crystal; space group; measured; method; result
BSe3Tl; Cc, #9; volume = 24.00 Å³/atom (diffraction); r2SCAN+rVV10; mean atomic volume 24.0 Å^3/atom
2H-tungsten sulfoselenide; P63mc, #186; -; rev-vdW-DF2; "crystallographic density D_x 8.49 g/cc; E_compound − E_competing phases 6 meV per atom"